Computed values

linear response in r²SCAN run on In3GeO6 in R-3 finished: EPC constant λ = 0.32
linear response in PBEsol run on PtGe2 in Pnnm finished: EPC constant λ = 0.41
linear response in r²SCAN run on La3MgN in Pm-3m, no. 221 finished: EPC constant λ = 0.61
linear response in r²SCAN run on La4P3Se in Cmmm, no. 65 finished: EPC constant λ = 0.19
linear response in PBEsol run on trititanium aluminide in P63/mmc, no. 194 finished: EPC constant λ = 0.20
linear response in r²SCAN run on ordered Cu2Se2.5S0.5 in Pmmn, no. 59 finished: EPC constant λ = 0.71
linear response in r²SCAN run on Zr2Ni2Pd in P4/mbm, no. 127 finished: EPC constant λ = 0.41
linear response in r²SCAN run on SmAuGa in Pnma, no. 62 finished: EPC constant λ = 0.547
linear response in PBEsol run on CaRh2 in Fd-3m finished: EPC constant λ = 1.57 [measured: electron–phonon coupling constant = 0.63 (polycrystal, by McMillan's formula, McMillan equation)]
linear response in r²SCAN run on rock-salt ScAs in Fm-3m finished: EPC constant λ = 0.10
linear response in r²SCAN run on Ti2Ag5 in I4/mmm, no. 139 finished: EPC constant λ = 0.16
linear response in r²SCAN run on Heusler Cu2ZrAl in Fm-3m, no. 225 finished: EPC constant λ = 0.38